PBE run on orthorhombic RuNbO4 (Cmmm) finished: volume = 11.4 Å³/atom
PBE run on LaIn2N3 (P-3m1) finished: volume = 14.8 Å³/atom
PBEsol run on tetragonal ScInN2 (P4/mmm), uniaxial [100] strain of -1.5% finished: volume = 11.8 Å³/atom
r²SCAN run on Ta (Im-3m) finished: volume = 18.2 Å³/atom; vs measured: volume = 18.06 Å³/atom (diffraction)